Calculated properties

With GGA-PBE, we obtain for zinc-blende AlSb (-0.8% uniaxial strain along [110]) a strain energy Es of 0.535 meV atom⁻¹ and a σ_uniaxial (tensile > 0) of -0.623 GPa.
Calculations on SnFe₃Ge₂ [P6̄m2] (spins ferromagnetic) with GGA-PBEsol yield a unit cell dimension a of 4.963 angstrom, a c lattice constant of 4.235 angstrom, a ρ of 7.931 g/cm³ and a mean nearest-neighbour distance of 2.473 angstrom.
With revPBE, we obtain for Sn₃Al [P6̄m2] (remark: doubtful) a density of states within about 0.2 eV of the Fermi energy of 0.524 states/eV per atom and a ⟨vF⟩ of 10.63 10⁵ m/s.
Measurements on GeO2 (P3121) find a refractive index of 1.735 (quartz) and a size of the birefringence of 0.04 (hexagonal). Measurements on GeO2 (P42/mnm) find an electronic permittivity of 4.4 (along c). Calculations on α-quartz GeO₂ with GGA-PBEsol yield a frequency of the lowest Γ-point optical mode (negative values denote imaginary frequencies) of 118.3 cm-1, an average high-frequency dielectric constant of 3.176, a directionally averaged long-wavelength refractive index of 1.782 and a Δn (ne − no) of 0.033.
Calculations on ScBN2 [P-6m2] with rev-vdW-DF2 yield a ρ of 2.291 g/cm³, a mean nearest-neighbour distance of 1.828 angstrom, a unit cell dimension a of 3.166 angstrom, a c lattice constant of 6.999 angstrom and an average of the 3 shortest interatomic distances from the Sc site of 1.828 angstrom.
Measurements on unstrained Nb3Au (Pm-3n) find a volume of 17.66 Å³/atom (diffraction). With GGA-PBEsol, we obtain for Nb₃Au [Pm3̄n] (-1% uniaxial strain along [111]) a mean atomic volume of 17 Å^3/atom.
With r²SCAN, we obtain for Na₃V₆N₁₁ [P4bm] (-3% uniaxial strain along [100], other dimensions held) a hole eff. mass (directional harmonic avg.) of 1.626 mₑ, a strain energy Es of 4.159 meV atom⁻¹ and a σ_uniaxial (tensile > 0) of -3.137 GPa.
Calculations on Hf₃Mo₃CN₅ [P2/m] with GGA-PBE yield a mean atomic volume of 11 Å^3/atom.
With DFT-LDA, we obtain for Ge₂BiSbTe₅ [R3m] (-0.8% biaxial strain in the (0001) plane) a strain energy Es of 1.045 meV atom⁻¹ and a mean in-plane normal stress in the tension-positive convention of -0.715 GPa.
Calculations on ordered GeHf₀.₅Zr₀.₅O₃ [R3m] with SevenNet-0 (machine-learned potential) yield a frequency of the lowest Γ-point optical mode (negative values denote imaginary frequencies) of 71.49 cm-1.
With DFT-LDA, we obtain for Cu₃Al [P3̄m1] (at 2 GPa) a mean atomic volume of 12 Å^3/atom.
Calculations on InGaAl6N8 [Pm] (-2.4% uniaxial strain along [010]) with GGA-PBEsol yield a mean atomic volume of 11 Å^3/atom.
With r2SCAN+D3(BJ), we obtain for Mo₃VSe₈ [Pmm2] a maximum first-shell Se–neighbour separation r_max of 2.528 angstrom.
Calculations on zinc-blende GaBi [F4̄3m] with GGA-PBE yield a unit cell dimension a of 6.442 angstrom, a ρ of 6.926 g/cm³ and a mean nearest-neighbour distance of 2.789 angstrom.
Calculations on Hf3CrN4 [C2/m] (on the lattice of Ti3CrN4) with GGA-PBE yield a net spin moment of 0.1 μ_B/atom.
With SCAN, we obtain for LuMn₆Sn₄Ge₂ [P6/mmm] a net spin moment of 1.1 μ_B/atom.
With GGA-PBEsol, we obtain for Ir3Ni5 [Cmm2] (remark: doubtful) a ρ of 15.17 g/cm³.
With GGA-PBEsol, we obtain for MnFe2Ni3 [P2/m] (-1.5% biaxial strain in the (001) plane) a net spin moment of 1.4 μ_B/atom.
Calculations on Sr₃HfTi₂O₉ [P3̄m1] with GGA-PBE yield a computed VBM–CBM gap of 2.3 eV.
Calculations on AuSbTe₂ [R3m] with GGA-PBE yield a mean atomic volume of 28 Å^3/atom.
With GGA-PBE, we obtain for ScInGa₂O₆ [R3] (-1.5% biaxial strain in the (0001) plane) a computed direct gap Eg,dir of 2.806 eV.
With GGA-PBEsol, we obtain for theta-Al₂O₃ (-2% uniaxial strain along [001]) a maximum first-shell O–neighbour separation r_max of 1.993 angstrom and an average Poisson strain of 0.619 %.
With GGA-PBEsol, we obtain for Th2Zn [I4/mcm] (remark: without LO-TO splitting) a highest phonon wavenumber at q = 0 (without LO–TO splitting) of 159 cm-1.
Calculations on Pd2RuIrGe2 [P-6m2] with GGA-PBEsol yield an E_form of -0.2 eV atom⁻¹.
Calculations on PbSi₃Ge₄ [Pm] with HSE (remark: doubtful: the step to a band edge, which was taken from another method's bands, may not hold here) yield a computed VBM–CBM gap of 0.0 eV.
With SevenNet-0 (machine-learned potential), we obtain for GaBNAs [R3m] (at 2 GPa) a mean atomic volume of 13 Å^3/atom.
Experiment gives TiO2 (anatase, I41/amd) a smallest direct gap of 3.5 eV. Calculations on TiO₂(B) [C2/m] with PBEsol0 yield a computed direct gap Eg,dir of 5.195 eV.
With PET-MAD-S 1.6 (machine-learned potential), we obtain for Ni3Al5 [P4/mmm] (+2% biaxial strain in the (001) plane) a strain energy Es of 1.497 meV atom⁻¹ and a mean in-plane normal stress in the tension-positive convention of 0.724 GPa.
Calculations on Al₆P₅As [P3m1] (at 3 GPa) with HSE06@PBE yield a computed VBM–CBM gap of 1.9 eV.
Calculations on VPtS₄ [P2/m] (at 1 GPa) with HSE yield a computed VBM–CBM gap of 0.0 eV.
Calculations on In2GaN3 [P3m1] with GGA-PBEsol (remark: doubtful: the gap is so narrow that the bands may be crossed or inverted) yield a computed direct gap Eg,dir of 0.015 eV.
Experiment gives unstrained Y2O3 (Ia-3) a volume of 14.90 Å³/atom (295 K, diffraction). Calculations on Y₂O₃ [R3̄c] (-0.75% biaxial strain in the (0001) plane) with GGA-PBE yield a mean atomic volume of 15 Å^3/atom.